Calculations on SnCdCu₂SeS₃ (Cm) with r2SCANh yield a ΔHf of -0.55 eV per atom.
With r2SCAN0, we obtain for K3Sc(BO3)2 (P-3m1) a ΔHf of -2.70 eV per atom.
Calculations on Pd5GeSb (P4/mmm) with r²SCAN yield a ΔHf of -0.45 eV per atom.
Calculations on TiOS (P2₁3) with r²SCAN yield a ΔHf of -2.31 eV per atom.
With r²SCAN, we obtain for Ti₃Zr₂Si₄ (P2₁/c) a ΔHf of -0.96 eV per atom.
With r2SCANh, we obtain for Al₂Ca₃Ge₃O₁₂ (Ia-3d) a ΔHf of -2.80 eV per atom.
Calculations on Bi₃AsTe₃S₃ (Cm) with rev-vdW-DF2 yield a ΔHf of -0.22 eV per atom.
Calculations on GaS₂ (P-1) with r²SCAN yield a ΔHf of -0.56 eV per atom.
With r2SCAN+rVV10, we obtain for NaCl-type CeO a ΔHf of -3.13 eV per atom.
With r²SCAN, we obtain for Hf3ZrN (Pm) a ΔHf of -0.83 eV per atom.
With HSE06+D3, we obtain for MoSe2 (R3m) a ΔHf of -0.76 eV per atom. Experiment gives MoSe2 (P63/mmc) a formation enthalpy of -234.2 kJ/mol, or -0.8091 eV/atom (powder, 298.15 K, fluorine-combustion calorimetry).
With r²SCAN, we obtain for Ti₅BSb₃ (P6₃/mcm) a ΔHf of -0.67 eV per atom.